DFT results

crystal; space group; method; B0 [GPa]; experiment
Be4B; #129; AM05; 141; bulk modulus 123 GPa (298 K, adiabatic)
C54 TiSi2; #70; RPBE; 136; bulk modulus 148.9 GPa (single crystal, Hill average of Nakamura's measured elastic constants)
rutile GeO2; -; BEEF-vdW; 197; bulk modulus 250 GPa (rutile type)
CoS2; #205; vdW-DF-cx; 133; bulk modulus 94 GPa (X-ray diffraction in a diamond anvil cell)
GdB6; #221; revPBE; 163; bulk modulus 190 GPa (single crystal, 298 K, X-ray compression)
cubic NaClO3; -; PET-OMAD, Reuss's bound at 300 K, on a structure that the potential relaxed and DFT didn't; 20; bulk modulus 25.89 GPa (cubic, 298 K, adiabatic, from single-crystal constants, resonance)
alpha-quartz-type GaAsO4; P3121; rev-vdW-DF2; 37; -
Mn3Sn; P63/mmc; BEEF-vdW; 71; bulk modulus 64.5 GPa (hexagonal kagome, antiferromagnetic, single crystal, 300 K, resonant ultrasound spectroscopy)
neighborite (NaMgF3); -; optB88-vdW; 73; bulk modulus 75.7 GPa (perovskite, 298 K, adiabatic, Voigt-Reuss-Hill average)
rocksalt KBr; #225; optB88-vdW; 17; bulk modulus 14.8 GPa (rocksalt, 293 K)
B1 YbTe; -; PBE0; 38; bulk modulus 46 GPa (298 K)
skutterudite LaRu4Sb12; -; HSE06; 111; bulk modulus 98 GPa (filled skutterudite)